Simulation summary

- Ba2HfO6Ta (P4/mmm, no. 123): r2SCAN meta-GGA elastic constant C33 363.7 GPa, elastic constant C44 85.07 GPa, Hill-averaged Poisson ratio 0.272, speed of sound (longitudinal, polycrystalline) 6.077 km s⁻¹, transverse sound velocity v_t of the polycrystalline aggregate 3.403 km s⁻¹, Debye temperature from elastic constants 466.9 K
- AlGaNb6 (Pm-3, no. 200): HSE03 D(E) averaged from about 0.2 eV below to about 0.2 eV above E_F 1.096 states/eV per atom
- S3Se5Sn2W2 (P3m1, no. 156): HSE06 hybrid DFT calculated bandgap 0.00 eV
- C5H3I2N (Fmm2, no. 42): PET-OMat-S+D3(BJ) (machine-learned potential) average volume per atom 15.7 Å3/atom [lab value: volume 16.30 Å³/atom (148 K, diffraction)]
- Co4Ga3Ge (R3): PBEsol+DMFT largest screened d-shell local moment in the paramagnetic phase 0.297 μB, largest instantaneous d-electron local moment 1.399 μB, quasiparticle mass enhancement factor m*/m_b 1.550
- CsI3Pb (Cmcm, no. 63): AM05 formation energy from the elements -1.36 eV per atom [lab value: CsI3Pb (Pnma): formation enthalpy -538.9 kJ/mol (solution calorimetry in DMSO)]
- CoHf3SSeTi3 (P-6, no. 174), +1.6% biaxial strain in the (0001) plane: r2SCAN+SOC D(E) averaged from about 0.2 eV below to about 0.2 eV above E_F 0.563 states/eV per atom, strain energy 6.729 meV per atom, half-trace of the in-plane stress tensor (compression negative) 3.590 GPa
- Al2IrMg4Pt (P-6m2, no. 187), +1% biaxial strain in the (0001) plane: r2SCAN meta-GGA (remark: doubtful) strain energy 2.807 meV per atom
- LuMnRh2 (Pmmm): MS0 magnetic moment per atom 0.00 Bohr magnetons per atom
- Cu2FeNi (P4mm, no. 99): DFT-LDA average volume per atom 10.6 Å3/atom
- γ-AlTi (P4/mmm, no. 123): DFT-LDA softest optical mode frequency at q = 0 (negative if unstable) 274.2 cm⁻¹
- ClCs2CuI5Mn (Fmm2, no. 42), spins parallel: HSEsol calculated bandgap 0.75 eV
- Na4UO5 (I4/m), +1.5% uniaxial strain along [001]: HSE06 hybrid DFT calculated lowest direct band-gap energy E_dir 4.173 eV
- VSe (Cmcm), +3% uniaxial strain along [010], other dimensions held: HSE06 hybrid DFT calculated bandgap 2.31 eV
- Ti2Co8Zn3InGa2 (I4/mmm), on the lattice of Ti2Rh8Zn3InGa2: r2SCAN meta-GGA mean nearest-neighbour distance 2.590 Å, avg. NN distance at the Co site (14 neighbors) 2.808 Å
- Al3CoCu8Ti4 (P4/mmm, no. 123), at 12 GPa: r2SCAN+rVV10 D(E) averaged from about 0.4 eV below to about 0.4 eV above E_F 0.531 states/eV per atom, spin polarisation near the Fermi level 2.50 %, maximum atom-resolved spin moment 1.715 μB
- OZn (P3m1, no. 156), +2.4% biaxial strain in the (0001) plane: HSE06 hybrid DFT calculated bandgap 2.42 eV [lab value: unstrained OZn (P63mc): band gap 3.37 eV (300 K)]
- orthorhombic CuO2Sr: HSE06 hybrid DFT magnetic moment per atom 0.25 Bohr magnetons per atom
- C10H5Cl2NO2 (P-1, no. 2): PBE0 calculated lowest direct band-gap energy E_dir 4.626 eV
- B2 PdAl (Pm-3m), +0.8% biaxial strain in the (001) plane: HSE06 hybrid DFT D(E) averaged from about 0.2 eV below to about 0.2 eV above E_F 0.259 states/eV per atom, average Fermi velocity 12.73 10⁵ m/s
- Cd3MgTe4 (Amm2, no. 38): rev-vdW-DF2 (remark: doubtful: it includes the strain energy of another functional's geometry) relative energy vs. I-42m ordering -0.128 meV per atom
- GaS (P-3m1, no. 164): HSE06+D3 (remark: doubtful: the result may have an error that comes from the set-up or the analysis) shear modulus (VRH average) 18.39 GPa, Young's modulus (Voigt–Reuss–Hill average) 40.79 GPa, elastic constant C11 113.1 GPa, elastic constant C12 23.84 GPa, elastic constant C13 -5.73 GPa, elastic constant C33 8.23 GPa
- AsBaF (Cmcm, no. 63): DFT (PBEsol) formation energy from the elements -2.37 eV per atom
- monoclinic NaS2Sb, started as C2/c: r2SCAN meta-GGA ρ 3.595 g/cm3, mean nearest-neighbour distance 2.571 Å, unit-cell parameter a 8.253 Å, unit cell dimension b 8.283 Å, c-axis length 6.856 Å, ∠(a, c) of the conventional cell 124.6 deg [lab value: a = 8.232, b = 8.252, c = 6.836 Å (on the paper's own axes); NaS2Sb (β, NaCl type, high-temperature modification, Fm-3m): density 3.6 g/cm³ (X-ray density)]
- AlO3V (P63/mmc, no. 194), spins up-up-down-down: DFT (PBEsol) mean nearest-neighbour distance 1.889 Å
- C8H12 (C2/c, no. 15), at 6 GPa: DFT-LDA m_e* 1.00 m0
- In4NPSb2 (R3m, no. 160): SCAN calculated bandgap 0.00 eV
- Ag2GeS2Se2Sr (P21212, no. 18): HSE06 hybrid DFT average volume per atom 24.6 Å3/atom
- GeSSnTe (Pm, no. 6), +1.5% uniaxial strain along [010]: DFT (PBEsol) m_e* 0.28 m0
- In2Al7 (P-31m): PBEsol+D3(BJ) D(E) averaged from about 0.2 eV below to about 0.2 eV above E_F 0.380 states/eV per atom
- InPd6V (P4/mmm, no. 123): DFT (PBEsol) magnetic moment per atom 0.02 Bohr magnetons per atom
- MnRu4Si3 (I4/mmm, no. 139), on the lattice of MnRu4Ge3: HSE06 hybrid DFT D(E) averaged from about 0.4 eV below to about 0.4 eV above E_F 0.286 states/eV per atom, maximum atom-resolved spin moment 4.128 μB